MgAl2O4 (Cmcm): theory against experiment

Bulk modulus
- calculated, rigid-ion Morse (force field): 233.2 GPa
- calculated, GGA-PBEsol: 208.4 GPa
- calculated, SevenNet-l3i5+D3(BJ) (machine-learned potential): 204.2 GPa
- calculated, SevenNet-0+D3(BJ) (machine-learned potential): 207.9 GPa
- calculated, r²SCAN: 218 GPa
- calculated, AFQMC on the volume (with the RPA's size correction): 208 GPa
- lab: 204 GPa (powder, X-ray diffraction in a helium-loaded diamond anvil cell)
- lab: 219 GPa (powder, synchrotron X-ray diffraction in a diamond anvil cell)